[TPSSh] tetragonal AgSbF4 (P4/mmm): computed minimum vertical band gap = 2.991 eV
[PET-OMAD-S (machine-learned potential)] tetragonal intermetallic V2Al (I4/mmm) (remark: without LO-TO splitting): highest phonon wavenumber at q = 0 (without LO–TO splitting) = 343 cm⁻¹
[DFT-PBEsol] monoclinic SnSi4O9 (C2) (remark: doubtful): average electron effective mass = 1.54 m_0
[r2SCAN+rVV10] tetragonal rubidium copper fluoride (Rb2CuF5) (P4/mmm) (remark: not the ground state): mean atomic volume = 17.8 Å³ per atom
[DFT-PBEsol] Hf2Sn (Cmmm), +2% biaxial strain in the (100) plane: computed bandgap = 0.00 eV
[MACE-MPA-0 (machine-learned potential)] CoTlSi (P21/m): enthalpy of formation = 0.01 eV atom⁻¹
[hybrid DFT (HSE06)] orthorhombic BiZn3Sr3Na3As2 (Imm2) (remark: doubtful: it includes the strain energy of another functional's geometry): energy relative to the composition-weighted average of NaSrZnBi and NaSrZnAs in their F-43m forms = -5.340 meV atom⁻¹
[DFT-PBEsol] rhombohedral Li4NCl (R-3m), biaxially strained by -0.5% in the (0001) plane: a-axis length = 3.594 angstrom, unit cell dimension c = 19.67 angstrom, ρ_calc = 1.749 g cm⁻³, avg. NN distance rNN = 2.063 angstrom, d_min(N–first shell) = 1.904 angstrom, longest N–X distance (X = first-shell neighbor) = 2.088 angstrom; vs expt.: unstrained Li4NCl (R-3m): a = 3.661, c = 19.743 Å (powder X-ray diffraction)